Computed values

- Nb19Ge5 [Pmmm]: r2SCAN, harmonic minimum optical phonon frequency at q = 0 (r2SCAN, imaginary given as negative) 55 cm^-1, ω_max(Γ) (r2SCAN, no LO-TO splitting) 262 cm^-1, ω_min at cell-doubling q-points (r2SCAN, negative if imaginary) 28 cm^-1, largest imaginary phonon frequency (r2SCAN, given as negative, 0 if none) 0 cm^-1, maximum phonon frequency (r2SCAN) 263 cm^-1, first moment of the normalized r2SCAN phonon density of states 159 cm^-1
- CsCu3O2 [P-3m1], temperature: 900, bands: hse06, carriers: electrons, doping: 19: strained cells' levels (r2SCAN, without spin-orbit coupling) conduction-band deformation potential 1.0 eV
- Y15Bi4Mg5AsSe15 [P4/mmm]: r2SCAN+rVV10 K0 70 GPa
- Zr4ON3 [Pm-3m]: DFT-r2SCAN computed band gap Eg 0.00 eV
- PbBi2MgTi2O9 [P3c1]: HSEsol E_f -2.25 eV per atom
- ScZrN [P-6m2]: DFT-r2SCAN r2SCAN electron-phonon resistivity at 300 K in the lowest-resistivity direction, including any SOC correction 36.27 micro-ohm cm
- Pb3Th5O4 [P4/mmm]: DFT-r2SCAN K0 96 GPa
- BaBi4Sn4O15 [Cmc21]: DFT-HSE06 computed band gap Eg 2.24 eV
- BaLa2O4 [Pnma]: PBE0, of the electrons alone, at long wavelengths refractive index 1.987, linear birefringence 0.039
- SiO2 [Ia-3]: DFT-r2SCAN maximum phonon frequency ω_max at the Gamma point (no NAC) 1267 cm^-1, fraction of the full-spectrum IR intensity in the strongest line between 770 and 1250 cm⁻¹ 50 %, IR intensity of the strongest mode between 770 and 1250 cm⁻¹ 1222 km/mol per formula unit, volume-normalised total infrared band strength in the range 770–1250 cm⁻¹ 46.42 km/mol per Å³, position of the strongest infrared absorption line in the range 770 to 1250 cm⁻¹ 1035 cm^-1; vs observed: SiO2 (rutile (stishovite), P42/mnm): highest zone-centre phonon 967 cm⁻¹ (Raman scattering)
- Cu3Be2B6O14 [P-43m]: r2SCAN+U theoretical density 4.20 g cm⁻³, decomposition energy (negative if stable) 218 meV/atom
- Li2CoFeO4 [R-3m]: r2SCAN+U E_f -1.79 eV per atom
- Fe4Co3Sn [R-3m]: phonons alone in PBEsol, with the spins held in order, at 300 K phonon contribution to the electrical resistivity at 300 K 11.44 micro-ohm cm, electron mean free path due to electron-phonon scattering at 300 K 14.2 nm
- Co3P [P4/nmm]: DFT-r2SCAN modulus of elasticity in shear 112 GPa, modulus of elasticity in tension 287 GPa
- HfSeS [P21/m]: r2SCAN+rVV10 magnetization M 0.00 μ_B/atom
- BeCd2ZnAs8 [C222]: r2SCAN+rVV10 E_f -0.10 eV per atom
- TiTa4Al3 [I4/mcm]: DFT-r2SCAN magnetization M 0.00 μ_B/atom
- LiInSb4 [F222]: r2SCAN+rVV10 theoretical density 5.43 g cm⁻³, decomposition energy (negative if stable) 44 meV/atom, energy of cohesion 2.75 eV per atom
- CuGaSi2As4 [I-4], (121) slab: r2SCAN+rVV10 surface energy per unit area 1.00 J/m2
- Cu3GaS4 [P2221]: DFT-r2SCAN spectral width of the transparent region above the lowest plasmon frequency 0.61 eV, hyperbolic bandwidth 0.00 eV, C* 22, L* colour parameter 31, a* (CIE 1976 L*a*b*) -2, b* component in CIE L*a*b* color space -22
- BaMgMo3O8 [P63mc], (10-10) surface: DFT-r2SCAN surface energy per unit area 1.00 J/m2
- La3Al2I4 [P-3m1]: DFT-r2SCAN magnetization M 0.07 μ_B/atom
- CdI2-type TiTe2: optB88-vdW magnetization M 0.00 μ_B/atom
- Be3As2 [I41/acd], no spin: DFT-r2SCAN theoretical density 3.96 g cm⁻³, energy of cohesion 3.60 eV per atom